First-principles data

Crystal, Space group, System, experiment, Theory, Result
Pb2SSe, Amm2, -, -, rVV10, a-axis length 4.440 Å; lattice parameter b 4.266 Å; lattice parameter c 12.01 Å; crystal density 7.670 g cm⁻³; average nearest-neighbor distance ⟨dNN⟩ 2.811 Å
SnSSe, P3m1, (0001) plane strained biaxially by +0.8%, -, PBE+D3(BJ), a-axis length 3.776 Å; lattice parameter c 23.57 Å; crystal density 5.243 g cm⁻³; average nearest-neighbor distance ⟨dNN⟩ 2.654 Å; minimum first-shell distance around Sn 2.608 Å; longest center-to-vertex distance in the Sn coordination polyhedron 2.714 Å
sulvanite-type Cu3TaSe4, P-43m, +1.6% uniaxial strain along [111], unstrained Cu3TaSe4 (P-43m): a = 5.664 Å (powder), r²SCAN, a-axis length 5.681 Å; crystal density 6.227 g cm⁻³; average nearest-neighbor distance ⟨dNN⟩ 2.443 Å; minimum first-shell distance around Se 2.442 Å; longest center-to-vertex distance in the Se coordination polyhedron 2.464 Å; average transverse strain -0.420 %
MoNbN2, P3m1, 10 GPa, -, r²SCAN, a-axis length 3.046 Å; crystal density 7.465 g cm⁻³; average nearest-neighbor distance ⟨dNN⟩ 1.942 Å; mean Mo-site bond distance (CN = 4) 2.011 Å
Cd3HgTe4, P3m1, -, -, GGA-PBEsol, a-axis length 4.591 Å; lattice parameter c 30.10 Å; crystal density 6.336 g cm⁻³; average nearest-neighbor distance ⟨dNN⟩ 2.814 Å
CdPTe3, C2/m, -, -, PBE+D3(BJ), a-axis length 6.986 Å; lattice parameter b 12.10 Å; lattice parameter c 7.431 Å; crystal density 5.838 g cm⁻³; average nearest-neighbor distance ⟨dNN⟩ 2.529 Å; conventional unit-cell parameter β 107.6 deg
CoCuAl6, P-6m2, at 2.5 GPa, -, GGA-PBEsol, a-axis length 4.186 Å; lattice parameter c 7.442 Å; crystal density 4.181 g cm⁻³; average nearest-neighbor distance ⟨dNN⟩ 2.415 Å; mean Co-site bond distance (CN = 11) 2.581 Å
TiTaSi2, Pmm2, 2.5 GPa, -, r²SCAN, a-axis length 4.483 Å; lattice parameter b 7.482 Å; lattice parameter c 7.087 Å; crystal density 7.962 g cm⁻³; average nearest-neighbor distance ⟨dNN⟩ 2.561 Å
NiAl2, I4/mmm, (001) plane strained biaxially by -0.5%, -, GGA-PBEsol, a-axis length 3.127 Å; lattice parameter c 8.036 Å; crystal density 4.762 g cm⁻³; average nearest-neighbor distance ⟨dNN⟩ 2.530 Å; minimum first-shell distance around Al 2.522 Å; longest center-to-vertex distance in the Al coordination polyhedron 2.757 Å
yttrium orthoaluminate (YAlO3), R32, +1.2% uniaxial strain parallel to [1-100], "unstrained YAlO3 (perovskite, Pnma): density 5.35 g/cm³ (from unit-cell volume)", GGA-PBEsol, a-axis length 5.378 Å; lattice parameter c 13.71 Å; crystal density 4.793 g cm⁻³; average nearest-neighbor distance ⟨dNN⟩ 2.003 Å; minimum first-shell distance around Al 1.955 Å; longest center-to-vertex distance in the Al coordination polyhedron 1.996 Å
matlockite-type SrFBr, P4/nmm, -1% uniaxial strain along [110], "unstrained SrFBr (P4/nmm): a = 4.218, c = 7.337 Å", GGA-PBE, a-axis length 4.224 Å; lattice parameter c 7.638 Å; crystal density 4.545 g cm⁻³; average nearest-neighbor distance ⟨dNN⟩ 2.767 Å; minimum first-shell distance around F 2.533 Å; longest center-to-vertex distance in the F coordination polyhedron 2.533 Å
KHF2, I4/mcm, -, "a = 5.67, c = 6.81 Å (tetragonal), density 2.37 g/cm³", LDA, a-axis length 5.462 Å; lattice parameter c 6.507 Å; crystal density 2.672 g cm⁻³; average nearest-neighbor distance ⟨dNN⟩ 1.519 Å; minimum first-shell distance around K 2.645 Å; longest center-to-vertex distance in the K coordination polyhedron 2.645 Å
selenium (Se), C2/m, 2 GPa, "Se (gray, P3121) at ambient pressure: density 4.809 g/cm³ (298 K)", r²SCAN, a-axis length 6.800 Å; lattice parameter b 3.772 Å; lattice parameter c 5.186 Å; crystal density 5.919 g cm⁻³; average nearest-neighbor distance ⟨dNN⟩ 2.636 Å; minimum first-shell distance around Se 2.614 Å
Ca2WMoO8, C2, -2.4% uniaxial strain parallel to [010], -, GGA-PBE, a-axis length 11.47 Å; lattice parameter b 6.405 Å; lattice parameter c 5.009 Å; crystal density 4.783 g cm⁻³; average nearest-neighbor distance ⟨dNN⟩ 1.913 Å; minimum first-shell distance around W 1.810 Å
MnSe2O5, C2/c, -, -, PBE+U, a-axis length 8.175 Å; lattice parameter b 11.06 Å; lattice parameter c 6.004 Å; conventional unit-cell parameter β 116.3 deg
K2CuLaCl6, Fm-3m, at 4 GPa, -, GGA-PBEsol, a-axis length 10.05 Å; crystal density 3.226 g cm⁻³; average nearest-neighbor distance ⟨dNN⟩ 2.634 Å; minimum first-shell distance around Cu 2.366 Å; longest center-to-vertex distance in the Cu coordination polyhedron 2.366 Å; volume strain εV -9.127 %